First-principles data

formula & space group & case & method & remark & bulk modulus [GPa] & experimental value \\
\hline
Y2Si2O7 & P21/m & - & MACE-MPA-0 (machine-learned potential) & - & 105 & Y2Si2O7 (γ, P21/c): bulk modulus 112 GPa (ceramic) \\
trigonal Zn$_2$SeTe & P3m1 & - & PBEsol+D3 & - & 61 & - \\
tetragonal lutetium tantalate (LuTaO$_4$) & I$\bar{4}$m2 & - & MACE-MPA-0+D3(BJ) (machine-learned potential) & - & 175 & - \\
tetragonal Ba$_2$TaSnO$_6$ & P4/mmm & - & SevenNet-l3i5 (machine-learned potential) & - & 111 & - \\
rhombohedral Ta$_5$Al$_2$C$_3$ & R$\bar{3}$m & - & PET-OMat-S (machine-learned potential) & - & 205 & - \\
hexagonal cadmium(II) sulfide (CdS) & P6$_3$mc & with the lattice vectors of CdSe & DFT (PBE) & - & 27 & unstrained CdS (P63mc): bulk modulus 60.7 GPa \\
HfZrC2 & P4/mmm & on the lattice of HfTiC2 & PET-MAD-S 1.6 (machine-learned potential) & - & 330 & - \\
tetragonal PbSi$_2$N$_4$ & I$\bar{4}$2d & - & SevenNet-0 (machine-learned potential) & - & 151 & - \\
rhombohedral PbCdSTe & R3m & - & DFT (PBE) & - & 42 & - \\
orthorhombic Hf$_3$ZrC$_3$N & Pmmm & - & MACE-MPA-0 (machine-learned potential) & - & 290 & - \\
cubic Al$_2$Ru & Fm$\bar{3}$m & - & DFT (PBE) & - & 125 & - \\
Fe & Fm-3m & - & DFT (PBEsol) & doubtful & 317 & Fe (Im-3m): bulk modulus 160 GPa (approximate value) \\
orthorhombic thallous chloride (TlCl) & Cmcm & - & PET-MAD-S 1.6 (machine-learned potential) & - & 18 & TlCl (Pm-3m): bulk modulus 23.6 GPa \\
orthorhombic MgCd$_2$SSe$_2$ & Imm2 & - & PET-OMAD-S (machine-learned potential) & - & 52 & - \\
hcp metallic lithium & P6$_3$/mmc & - & DFT (PBEsol) & - & 14 & Li (bcc, Im-3m): bulk modulus 11.6 GPa (298 K) \\
Pb2SSe & P4/mmm & - & DFT (LDA) & - & 62 & - \\
BaCaZr2O6 & Fm-3m & - & PBEsol+U & - & 165 & - \\
trigonal Ti$_3$Hf$_3$Al$_2$C$_4$ & P$\bar{3}$m1 & - & PET-OMat-S (machine-learned potential) & - & 154 & - \\
Ru3Cu3Al2 & R-3m & - & SevenNet-l3i5 (machine-learned potential) & - & 163 & - \\
In3PAs2 & I-4m2 & - & r2SCAN+rVV10 & - & 63 & - \\
trigonal In$_2$GaSe$_3$ & P$\bar{3}$m1 & - & PET-OMAD-S (machine-learned potential) & - & 49 & - \\
TiGe & P63/mmc & - & PET-MAD-S 1.6 (machine-learned potential) & - & 77 & - \\
orthorhombic Ti$_{10}$Ge$_5$Si & Amm2 & - & PET-OMAD-S (machine-learned potential) & - & 130 & - \\
trigonal HfTi$_4$NbC$_6$ & P3m1 & - & PET-MAD-S 1.6 (machine-learned potential) & - & 246 & - \\
orthorhombic Na$_3$Cl$_2$Br & Immm & - & WC & - & 23 & - \\
AuAg3Sn4 & P2/m & - & PW91 & - & 62 & - \\
monoclinic CrPdOSe & Pm & - & PET-OMat-S (machine-learned potential) & doubtful: it relaxed to a cell whose proportions differ from the given one's by over 8% & 97 & - \\
HfS2O6 & Pa-3 & - & MACE-MPA-0 (machine-learned potential) & - & 56 & - \\
hexagonal TaWMo$_2$C$_4$ & P$\bar{6}$m2 & - & PET-MAD-S 1.6 (machine-learned potential) & - & 262 & - \\
rhombohedral Hg$_5$STe$_4$ & R3m & - & PET-OMat-S (machine-learned potential) & - & 34 & - \\
cubic cesium hexafluorostannate (Cs$_2$SnF$_6$) & Fm$\bar{3}$m & - & DFT (PBEsol) & - & 14 & - \\
rhombohedral V$_5$C$_2$N$_3$ & R$\bar{3}$m & - & PET-OMat-S (machine-learned potential) & - & 283 & - \\